Calculations on the (010) surface of N2S3O in Cc with r²SCAN+rVV10 (remark: perhaps lowered by a distortion) yield a specific surface energy of 0.2 J/m².
Calculations on SrZnBi2 in I4/mmm (gap: HSE06) with Meep, on r²SCAN yield a best focus (BF) difference between two pitches on the photomask of 15.8 nm and a photomask dense-line image contrast of 93.6 %.
As measured, Pr4O4(PO4)Cl (Pmn21) has a volume of 15.92 Å³/atom (293 K, diffraction). With r²SCAN+rVV10, we obtain for Pr4O4(PO4)Cl in Pmn21 a volume per atom of 16 Å³ per atom.
Calculations on NbTi2Zn in I4/mmm with r²SCAN+rVV10 yield a shear modulus μ of 52 GPa and a Young's modulus (Y) of 138 GPa.
With r2SCAN, we obtain for a (001)-oriented BBa3O12P3 surface in Ibca an ionisation energy of 6.8 eV.
Calculations on PdSSe in P212121 with r²SCAN+rVV10 yield a largest eigenvalue of κ_lat (r2SCAN, phonon BTE, T = 300 K) of 19.90 W/m·K.
Experimentally, F2NP (monoclinic, high-temperature form, P21/c) has a density of 2.22 g/cm³ (X-ray). With optB86b-vdW, we obtain for F2NP in Cmc21 a crystal density of 2.50 g/cm3 and an energy above the convex hull of competing phases of -79 meV per atom.
With Boltzmann equation in PET-MAD, on a structure that the potential relaxed and DFT didn't, we obtain for CaCo2O4 in Pnma (temperature: 300, grain: 20) an average κL at room temperature (MLIP, BTE) of 28.06 W/m·K, a maximum directional lattice thermal conductivity κ_lat at room temperature (BTE with MLIP force constants) of 47.32 W/m·K, a lattice thermal conductivity along the least conductive direction at room temperature (BTE, machine-learned potential) of 16.99 W/m·K, a ratio of maximum to minimum directional lattice thermal conductivity at room temperature from the Boltzmann transport equation with a machine learning interatomic potential of 2.78, a κL,avg (300 K, isotopically pure, BTE, MLIP) of 28.37 W/m·K and a MLIP-BTE average phonon linewidth normalized by frequency at room temperature of 0.60 %.
Calculations on Sb3Se2 in R-3m with r²SCAN+rVV10 yield a current spin polarisation (positive for majority spin) of 0.00 %, an rms Fermi velocity of 5.53 10⁵ m/s, a lowest Drude plasma frequency in any crystal direction of 4.12 eV, a ρλ product of 17.1 10⁻¹⁶ Ω m², a product of bulk resistivity and mean free path along the most favourable axis of 16.7 10⁻¹⁶ Ω m² and a ρλ figure of merit along the least favorable axis of 17.4 10⁻¹⁶ Ω m².
With vdW-DF3-opt2, we obtain for KTa2Te4 in C2/m a crystal density of 7.38 g/cm3, an energy above the convex hull of competing phases of -9 meV per atom and a Fermi-level density of states of 0.48 per eV per atom.
Calculations on YMoB3 in P21/m with r2SCAN yield a ΔEf of -0.7 eV/atom.
Calculations on GeLi2MgO4 in Pmn21 with r2SCAN yield a crystal density of 3.38 g/cm3, an energy above the convex hull of competing phases of -14 meV per atom and a cohesive energy Ec of 4.87 eV/atom.
With r2SCAN, we obtain for CoNb3S6 in P6322 an incompressibility of 86 GPa.
With r²SCAN with independent particles and HSE06's gap, we obtain for ordered Mg0.5Zn0.5Se in Pmn21 an Abbe number Vd of 12.9, a variation of the optical absorption onset with polarisation of 0.05 eV and an ε∞ (IPA) of 5.12.
Calculations on Be2Ge2PSb3 in C2 (carriers: both) with HSE06 with spin-orbit coupling where it matters, over all directions yield a conduction-band effective mass of 0.33 mₑ.
With r2SCAN, we obtain for RhTc in P-6m2 a volume per atom of 14 Å³ per atom.
Calculations on La3GdO in Pm-3m with r2SCAN yield a crystal density of 6.97 g/cm3, an energy above the convex hull of competing phases of 13 meV per atom, a cohesive energy Ec of 4.96 eV/atom and a Fermi-level density of states of 0.79 per eV per atom.
With Boltzmann equation in r²SCAN, we obtain for ordered Hf0.5Zr0.5O2 in P21/c a wave-like tunneling fraction of the lattice thermal conductivity at room temperature from the Boltzmann transport equation with r2SCAN of 2.87 %, a lattice thermal conductivity anisotropy ratio κ_max/κ_min at room temperature (BTE, r2SCAN) of 1.33, a minimum over directions of the lattice thermal conductivity κl at room temperature from r2SCAN Boltzmann transport of 12.85 W/m·K, a r2SCAN Boltzmann-equation mean phonon linewidth relative to frequency at room temperature of 1.77 % and an average lattice thermal conductivity at room temperature (r2SCAN) of 14.5 W/m·K.
With r²SCAN+rVV10, we obtain for a (011)-oriented BLi2O3Rb surface in Pnma an ionisation energy of 4.0 eV.
Calculations on NiAs-type MnSb in P63/mmc with r2SCAN yield an incompressibility of 54 GPa.
With r²SCAN with independent particles and HSE06's gap, we obtain for ordered BeTe0.5Se0.5 in I-42d an Abbe number Vd of 18.3, a variation of the optical absorption onset with polarisation of 0.05 eV, an ε∞ (IPA) of 6.29, a photovoltaic efficiency limit for an absorber thickness of 500 nm of 0.0 % and an absorption coefficient at 589 nm of 0.00 per μm.
Calculations on C4NbZr3 in Cmmm with r²SCAN, from the optical spectrum yield a plasma frequency of the Drude term of 5.05 eV.
With r2SCAN, we obtain for BaZn2BeO4 in I-42m a lattice thermal conductivity κa at room temperature from r2SCAN BTE calculations of 5.55 W/m·K, a b-axis κl at room temperature obtained by solving the BTE with the r²SCAN functional of 5.55 W/m·K, a c-axis lattice thermal conductivity at room temperature from the Boltzmann transport equation with r2SCAN of 4.00 W/m·K, a thermal-conductivity-weighted median phonon mean free path at room temperature from r2SCAN BTE calculations of 26.4 nm, an isotope-pure κph at room temperature, averaged over directions (BTE, r2SCAN) of 5.09 W/m·K and a four-phonon contribution to the total scattering rate of heat-carrying phonons at room temperature (BTE, r2SCAN) of 5.4 %.
With r2SCAN, we obtain for Al5Cu in P4/mmm a crystal density of 3.65 g/cm3, an energy above the convex hull of competing phases of 50 meV per atom, a cohesive energy Ec of 3.70 eV/atom and a Fermi-level density of states of 0.35 per eV per atom.